SrTiO3 (Pm-3m, cubic), on the lattice of SrHfO3 | MACE-MPA-0 (machine-learned potential) | bulk modulus 88 GPa; vs experiment: unstrained SrTiO3 (cubic perovskite, Pm-3m): bulk modulus = 173.3 GPa
MgTiO3 (P4mm, tetragonal) | SCAN | volume per atom 12.3 Å^3/atom; vs experiment: MgTiO3 (R-3): volume = 10.26 Å³/atom (diffraction)
InCuO (Cmme, orthorhombic) | revTPSS | N(E) within ~0.4 eV of EF 0.174 states/eV per atom
Cd2Zn4S3Te3 (Cm, monoclinic) | Stillinger-Weber (force field) | volume per atom 25.5 Å^3/atom
BaSrTi2O6 (R3m), -2% biaxial strain in the (0001) plane | PBEsol+SOC | E_strained − E_unstrained 11.56 meV per atom | average of the two in-plane principal stresses (tension taken as positive) -7.819 GPa
NaC (I4_1/acd, tetragonal), +2.25% biaxial strain in the (001) plane | PET-OMAD-S (machine-learned potential) | E_strained − E_unstrained 3.504 meV per atom | average of the two in-plane principal stresses (tension taken as positive) 1.387 GPa
Na2TaNbO6 (R3, rhombohedral), +1% uniaxial strain along [0001] | GGA-PBE | CBM effective mass 0.77 mₑ
β-Li3PO4 (Pmn2_1, orthorhombic), +2.4% uniaxial strain along [001] | HSE06@PBE | calculated energy gap 7.61 eV; vs experiment: unstrained Li3PO4 (Pnma): optical gap = 8.16 eV (single crystal, 293 K, optical absorption edge at K = 100 cm-1)
SiSn (P6_3/mmc, hexagonal) | GGA-PBE | N(E) within ~0.2 eV of EF 0.511 states/eV per atom | mean Fermi velocity ⟨vF⟩ 9.961 10⁵ m/s
double perovskite Ba2CaTeO6, at 3 GPa | GGA-PBE | CBM effective mass 0.48 mₑ
rock salt LaS | CHGNet 0.3.0 (machine-learned potential) | G_VRH 18.56 GPa | Young's modulus (Voigt–Reuss–Hill average) 51.74 GPa | C11 128.8 GPa | C12 57.34 GPa | C44 11.58 GPa | Poisson's ratio (Hill) 0.394
W3AlC2 (P63/mmc), -1.6% uniaxial strain along [0001] | PET-OMAD-S (machine-learned potential) | volume per atom 12.1 Å^3/atom
CdZnSSe (P3m1, trigonal), +2% biaxial strain in the (0001) plane, other dimensions held | CHGNet 0.3.0 (machine-learned potential) | E_strained − E_unstrained 7.027 meV per atom | average of the two in-plane principal stresses (tension taken as positive) 2.079 GPa
Ca3ZnS4 (Pm-3m, cubic) | GGA-PBEsol | polycrystalline P-wave velocity 6.183 km/s | isotropic aggregate VS 3.588 km/s | Debye temperature from elastic wave velocities 429.6 K
2H delafossite CuInO2, +3% uniaxial strain along [0001], other dimensions held | mBJ | CBM effective mass 0.56 mₑ
CuCr2O4 (Fd-3m, cubic) | DFT-LDA | largest on-site spin moment 2.503 μB; vs experiment: CuCr2O4 (Fddd): ordered moment = 2.61 μB (for Cr, 2 K, neutron powder diffraction)